Computed values

r2SCAN meta-GGA gives BaPdF₄ (I4/mcm) a volume of 17 Å³/atom.

r2SCAN meta-GGA gives VNi₁₅Al₄ (P4/m) a volume of 11 Å³/atom.

r²SCAN+rVV10 predicts that K2PdC2 (P-3m1) has a volume of 23 Å³/atom.

r2SCAN meta-GGA gives LuU₂O₂Se₃ (I4/mmm) a volume of 21 Å³/atom.

r2SCAN meta-GGA predicts that YTh₂ (P6̄m2) has a volume of 32 Å³/atom.

r2SCAN meta-GGA predicts that Mo₃N₂ (R3̄m) has a volume of 11 Å³/atom.

r²SCAN+rVV10 gives Ba₂PdH₄ (Pnma) a volume of 17 Å³/atom.

r2SCAN meta-GGA gives ReGe₅₃ (F4̄3m) a volume of 23 Å³/atom.

r2SCAN meta-GGA predicts that Ti₅Sb₃N (P6₃/mcm) has a volume of 17 Å³/atom.

DFT (PBEsol) predicts that Zr₇Pd₁₆TlGa₈ (Fm3̄m) has a volume of 16 Å³/atom.

r2SCAN meta-GGA predicts that TbPt₂Al (Pnma) has a volume of 19 Å³/atom.

r²SCAN+U gives olivine MnPO₄ a volume of 11 Å³/atom.

r²SCAN+rVV10 gives Tl5Cu14Se10 (C2/m) a volume of 19 Å³/atom. In the lab, it shows a volume of 20.10 Å³/atom (293 K, diffraction).

r2SCAN meta-GGA predicts that ZrVSi (P4/nmm) (NM calculation) has a volume of 16 Å³/atom. When ZrVSi (P4/nmm) is measured, the volume is 16.41 Å³/atom (diffraction).

r²SCAN+rVV10 gives Zr₃GaO (Cmcm) a volume of 17 Å³/atom.

HSE06 hybrid DFT gives In₄AlAs₃Se₃ (Pmm2) a volume of 28 Å³/atom.